DFT results

Pb7SSe3Te3 [Cm] / DFT (r2SCAN) / me* 0.20 m_e
rocksalt cadmium sulfide, (001) biaxial strain, ε = +1.5% / DFT (r2SCAN) (remark: without LO-TO splitting) / ω_max(Γ) 167 1/cm; vs experiment: CdS (F-43m): highest zone-centre phonon 246 cm⁻¹ (film, 4.1 nm, 100 K, in situ resonant Raman)
LaHg2 [P6/mmm, no. 191], (0001) biaxial strain, ε = -2% / r2SCAN+SOC / calculated band gap 0.00 eV
AgCuAl [P3m1], +4.5% shear strain between [1-100] and [11-20] / DFT (PBEsol) / calculated band gap 0.00 eV
PbCo2TiO6 [R3, no. 146] / DFT (PBEsol) (remark: doubtful) / spin polarisation near the Fermi level -30.37 %
Hf6C5N [C2/m, no. 12] / DFT (LDA) / density of states within about 0.4 eV of the Fermi energy 0.157 states/eV per atom
ZrAl [P4/mmm, no. 123], -0.8% strain applied along the [001] axis / DFT (r2SCAN) / a 3.045 Å / c 4.131 Å / ρ 5.123 g/cm³ / average nearest-neighbour interatomic distance 2.984 Å / distance from zirconium to the closest atom in its first coordination shell 2.984 Å / longest Zr–neighbour distance in the first coordination sphere 3.045 Å; vs experiment: unstrained ZrAl (Cmcm): density 5.02 g/cm³ (X-ray density, Guinier X-ray diffraction)
SnSi11 [R3, no. 146] / DFT (LDA) / formation energy from the elements 0.05 eV/atom
AgBiCr2O8 [I-4], +5.4% shear strain between [100] and [001] / hybrid DFT (HSE06) / calculated Eg^dir 2.360 eV
Ti2S2SeTe, freestanding sheet / DFT (r2SCAN) (remark: doubtful) / work function 5.04 eV
hafnium oxide [P42/nmc, no. 137], at 8 GPa / PET-MAD-S 1.6 (machine-learned potential) (remark: without LO-TO splitting) / ω_max(Γ) 706 1/cm; vs experiment: HfO2 (monoclinic, P21/c) at ambient pressure: highest zone-centre phonon 774 cm⁻¹ (highest Raman-active mode, Raman spectroscopy)
ZrHfSi2 [Pm, no. 6], using the ZrTiSi2 cell parameters / DFT (PBEsol) / average nearest-neighbour interatomic distance 2.525 Å / mean distance between the hafnium site and the 7 closest atoms 2.687 Å
Al3PAs2 [Imm2, no. 44] / PET-OMat-S (machine-learned potential) / elastic-constant Debye temperature TD 420.4 K
h-boron nitride [P63/mmc, no. 194], -2.4% strain applied along the [1-100] axis / HSE06@PBE (remark: doubtful: the cells may differ in a second way, such as a distortion that only some of them made, so their differences needn't come from the stated change) / calculated Eg^dir 4.864 eV; vs experiment: BN (hexagonal (h-BN), P63/mmc): smallest direct gap 6.4 eV (film, 300 K, photocurrent spectroscopy)
hafnium diselenide [P21/c, no. 14], (100) biaxial strain, ε = +2% / DFT (PBE) (remark: doubtful) / orientationally averaged electronic relative permittivity εr,∞ 13.13 / orientationally averaged refractive index in the long-wavelength limit 3.623; vs experiment: unstrained HfSe2 (P-3m1): electronic permittivity 8.05 (in the basal plane, infrared reflectivity), refractive index 2.84 (at 589 nm, only one index listed)
TiWTe8 [P422, no. 89], using the HfWTe8 cell parameters / revPBE / density of states within about 0.2 eV of the Fermi energy 0.303 states/eV per atom